Calculated properties

compound	space group	method	mean atomic volume [Å^3/atom]	measured
MnPtF6	#148	PET-OMat-S (machine-learned potential)	14	volume 13.30 Å³/atom (diffraction)